Volume: calculated and measured

### hawleyite (CdS)
| source | value | notes |
|---|---|---|
| measured | 24.81 Å³/atom | diffraction |
| r2SCAN | 25.39 Å³/atom | calculated |
| HSE06 | 25.49 Å³/atom | calculated |
| PBE | 26.09 Å³/atom | calculated |
| LDA | 24.06 Å³/atom | calculated |
| PBEsol | 24.81 Å³/atom | calculated |

### TiAs2O7 (P21/c)
| source | value | notes |
|---|---|---|
| measured | 13.49 Å³/atom | 298 K, diffraction |
| HSE06 | 14.17 Å³/atom | calculated |
| r2SCAN | 13.72 Å³/atom | calculated |

### CrB-type ThCo
| source | value | notes |
|---|---|---|
| measured | 21.16 Å³/atom | diffraction |
| PBEsol | 19.71 Å³/atom | calculated |
| r2SCAN+rVV10 | 20.1 Å³/atom | calculated |
| PBE | 20.71 Å³/atom | calculated |
| r2SCAN | 20.41 Å³/atom | calculated |

### Cu2CdB2O6 (P21/c)
| source | value | notes |
|---|---|---|
| measured | 10.79 Å³/atom | diffraction |
| r2SCAN | 11.04 Å³/atom | calculated |
| r2SCAN+U | 10.99 Å³/atom | calculated |

### NaAuS4O14 (P21/c)
| source | value | notes |
|---|---|---|
| measured | 14.28 Å³/atom | 153 K, diffraction |
| r2SCAN | 14.75 Å³/atom | calculated |

### OsC4O4Cl2 (C2/c)
| source | value | notes |
|---|---|---|
| measured | 17.95 Å³/atom | diffraction |
| r2SCAN+rVV10 | 17.17 Å³/atom | calculated |

### BaYSi4N7 (P63mc)
| source | value | notes |
|---|---|---|
| measured | 11.84 Å³/atom | diffraction |
| r2SCAN+rVV10 | 12 Å³/atom | calculated |
| HSE06 | 11.99 Å³/atom | calculated |
| r2SCAN | 12.07 Å³/atom | calculated |

### HgC4N2H4Cl2 (C2/m)
| source | value | notes |
|---|---|---|
| measured | 13.67 Å³/atom | 293 K, diffraction |
| r2SCAN+rVV10 | 12.85 Å³/atom | calculated |

### K2TiSi6O15 (P21)
| source | value | notes |
|---|---|---|
| measured | 13.58 Å³/atom | 293 K, diffraction |
| r2SCAN | 13.61 Å³/atom | calculated |

### ScB12 (Fm-3m)
| source | value | notes |
|---|---|---|
| measured | 7.80 Å³/atom | diffraction |
| BEEF-vdW | 7.814 Å³/atom | calculated |
| PBE | 7.82 Å³/atom | calculated |
| LDA | 7.522 Å³/atom | calculated |
| PBEsol | 7.71 Å³/atom | calculated |
| HSE06 | 7.725 Å³/atom | calculated |

### CeIr3 (R-3m)
| source | value | notes |
|---|---|---|
| measured | 17.65 Å³/atom | diffraction |
| BEEF-vdW | 18.3 Å³/atom | calculated |
| PBE | 18.09 Å³/atom | calculated |
| PBEsol | 17.47 Å³/atom | calculated |
| r2SCAN | 17.79 Å³/atom | calculated |
| LDA | 17.29 Å³/atom | calculated |

### Cs3TaS4 (Pnma)
| source | value | notes |
|---|---|---|
| measured | 35.46 Å³/atom | 153 K, diffraction |
| r2SCAN+rVV10 | 35.34 Å³/atom | calculated |
| HSE06 | 37.42 Å³/atom | calculated |
| r2SCANh | 36.7 Å³/atom | calculated |

### TiNiSn (F-43m)
| source | value | notes |
|---|---|---|
| measured | 17.47 Å³/atom | diffraction |
| LAK | 17.96 Å³/atom | calculated |

### C5H8N4O (P21/c)
| source | value | notes |
|---|---|---|
| measured | 8.95 Å³/atom | 100 K, diffraction |
| measured | 9.65 Å³/atom | 123 K, diffraction |
| r2SCAN+rVV10 | 9.21 Å³/atom | calculated |

### PrAg2Si2 (I4/mmm)
| source | value | notes |
|---|---|---|
| measured | 19.15 Å³/atom | diffraction |
| r2SCAN | 19.32 Å³/atom | calculated |
| PBE | 19.45 Å³/atom | calculated |
| PET-OMat-S (machine-learned potential) | 19.48 Å³/atom | calculated |
| CHGNet 0.3.0 (machine-learned potential) | 19.68 Å³/atom | calculated |

### C8H10CdK2N2 (C2/c)
| source | value | notes |
|---|---|---|
| measured | 14.43 Å³/atom | 170 K, diffraction |
| r2SCAN+rVV10 | 13.44 Å³/atom | calculated |